## Nb2Ti3C5 [R-3m, rhombohedral], neutral V_C center (site 2 of 3), 40-site supercell
DFT-PBEsol results
density of electronic states g(E) within roughly 0.4 eV on either side of the Fermi level: 0.297 states/eV per atom

## In5GaN6 [P2, monoclinic], neutral V_N center (next to 4 In), 24-site supercell
DFT-PBEsol results
remark: doubtful: it relaxed to a cell whose proportions differ from the given one's by over 8%
theoretical largest eigenvalue gap in the neighborhood of the Fermi level: 0.911 eV
theoretical energy gap between occupied and unoccupied states: 0.000 eV

## Ca5Au4Ge [P4/mmm], (110) surface, 10.0 Å film
DFT-HSE06 results
vacuum work function: 2.9 eV

## In2GaAs3 [P21, monoclinic], Si_Ga center, 1-in-4 replacement
DFT-r2SCAN results
theoretical energy gap between occupied and unoccupied states: 0.000 eV
theoretical largest eigenvalue gap in the neighborhood of the Fermi level: 0.211 eV

## CaF2-type cobalt disilicide, Be_Si center, 1-in-32 replacement
DFT-r2SCAN results
remark: doubtful
substitutional energy: 1.2 eV

## scandium(III) sulfide [C2/c, monoclinic], neutral V_Sc center (site 1 of 2), supercell of 30 atoms, under scandium-rich conditions
MS2 results
remark: doubtful: it includes the strain energy of another functional's geometry
defect formation enthalpy ΔH_f: 8.8 eV

## LaTaN2O [Pbcm, orthorhombic], (010) surface plane, 8.4-Å-thick slab
HISS results
theoretical direct band gap: 3.376 eV
measured: bulk LaTaN2O (alloy, Imma): band gap 2.0 eV (optical measurement)

## Ta3Mo13 [Pm-3m, cubic]
HISS results
remark: doubtful
density of electronic states g(E) within roughly 0.4 eV on either side of the Fermi level: 0.337 states/eV per atom

## ordered YIn0.2Al0.8 [P4/mmm, tetragonal]
DFT (LDA) results
density of electronic states g(E) within roughly 0.2 eV on either side of the Fermi level: 0.392 states/eV per atom

## PoGa2Se4 [I4/m, tetragonal], (101) surface plane, 9.7-Å-thick slab
DFT-HSE06 results
ionisation energy: 6.1 eV

## MgYAuCu, slab cut parallel to the (110) plane, roughly 7 Å in thickness, outermost Au sites occupied by Ag
HISS+SOC results
theoretical energy band gap: 0.0 eV

## Sr2Mg6Sn3 [P-62m, hexagonal], (10-10) surface plane, 14.9-Å-thick slab
r2SCAN+rVV10 results
density of electronic states g(E) within roughly 0.2 eV on either side of the Fermi level: 0.283 states/eV per atom

## VNbO4 [Pbcn, orthorhombic], (010) surface plane, 5.7-Å-thick slab
DFT-HSE06 results
ionisation energy: 5.9 eV

## YRh4Ga2Al [R-3m, rhombohedral], neutral Al_Rh center (14-fold site), 32-atom simulation cell, with respect to the elemental phases
SevenNet-l3i5 (machine-learned potential) results
defect formation enthalpy ΔH_f: 0.0 eV

## ZrTi2Fe3 [P4/mmm, tetragonal], Co_Fe center (next to 6 Fe, 4 Ti and 4 Zr), 1-in-12 replacement
DFT-PBEsol results
density of electronic states g(E) within roughly 0.4 eV on either side of the Fermi level: 0.631 states/eV per atom
spin polarization near E_F: 6.22 %
maximum local spin moment: 0.547 μB

## RaSr2F6 [I4/mmm, tetragonal], (100) surface plane, 6.3-Å-thick slab
HLE16 results
ionisation energy: 7.7 eV

## ZrTa2C [Cmmm, orthorhombic], (100) surface plane, 7.2-Å-thick slab
DFT-HSE06 results
vacuum work function: 4.5 eV

## Zr2Ni3CuGa2 [P3m1, trigonal], (11-20) surface plane, 6.1-Å-thick slab
r2SCAN+rVV10 results
density of electronic states g(E) within roughly 0.2 eV on either side of the Fermi level: 0.817 states/eV per atom

## Sc2Ag2Al [Cmmm, orthorhombic], (110) surface plane, 4.2-Å-thick slab
vdW-DF3-opt1 results
density of electronic states g(E) within roughly 0.2 eV on either side of the Fermi level: 0.925 states/eV per atom

## nickel dioxide [P63mc, hexagonal], two-dimensional crystal, 4 monolayers
r2SCAN+rVV10 results
electron affinity χ: 7.1 eV

## Pb4Cd2SnTe7 [Cm, monoclinic]
DFT-HSE06 results
theoretical largest eigenvalue gap in the neighborhood of the Fermi level: 0.484 eV
theoretical energy gap between occupied and unoccupied states: 0.484 eV

## SnGe3Se3Te [R3m], (11-20) surface, 10.1 Å film
DFT-HSE06 results
surface energy: 0.3 J m⁻²

## Ga2AlAs2Sb [P3m1], Si substituting for As (site 1 of 4), 1 in 12
PET-OMAD-S (machine-learned potential) results
substitutional energy: 1.1 eV

## Ag3PTe4 [Pmn21], (100) surface, 13.0 Å film
r2SCAN+SOC results
remark: doubtful: it includes the strain energy of another functional's geometry
surface energy: 0.3 J m⁻²

## Ca2Pd3Bi [R-3m, rhombohedral]
DFT-HSE06 results
enthalpy of formation: -0.8 eV atom⁻¹

## Si6CSn4Ge [P1, triclinic]
DFT-r2SCAN results
density of electronic states g(E) within roughly 0.4 eV on either side of the Fermi level: 0.061 states/eV per atom

## LaIr2Al3 [P6/mmm, hexagonal]
DFT-HSE06 results
density of electronic states g(E) within roughly 0.4 eV on either side of the Fermi level: 0.368 states/eV per atom

## H2MnOCl2 [Pnma, orthorhombic], (100) surface plane, 4.4-Å-thick slab
DFT-r2SCAN results
ionisation energy: 5.8 eV

## LaFe2Si [R3m, rhombohedral], (11-20) surface plane, 3.9-Å-thick slab
DFT-PBEsol results
mean nearest-neighbour (NN) spacing: 2.422 Å
z_max − z_min of the slab's atomic positions: 2.298 Å
smallest interatomic separation: 2.200 Å

## Nb2Pt2S4Te3Se [P1]
rev-vdW-DF2 results
remark: doubtful: it relaxed to a cell whose proportions differ from the given one's by over 8%
density of electronic states g(E) within roughly 0.4 eV on either side of the Fermi level: 0.525 states/eV per atom
ΔE_mix vs. Cm NbPtS2Se2 and Cm NbPtS2Te2: -6.400 meV/atom

## GeTe [P212121], sheet, 1 layer
rev-vdW-DF2 results
electron affinity χ: 3.8 eV
measured: GeTe (R3m): electron affinity 4.2 eV (2e+20 carriers per cm³, from Al-Al2O3-GeTe junction, tunnelling)

## ordered Hf0.25Zr0.75Sb0.5P0.5 [P3m1, trigonal], neutral Hf_Sb center (next to 3 Hf and 3 Zr), 32-site supercell
MS-PBEl results
density of electronic states g(E) within roughly 0.4 eV on either side of the Fermi level: 0.468 states/eV per atom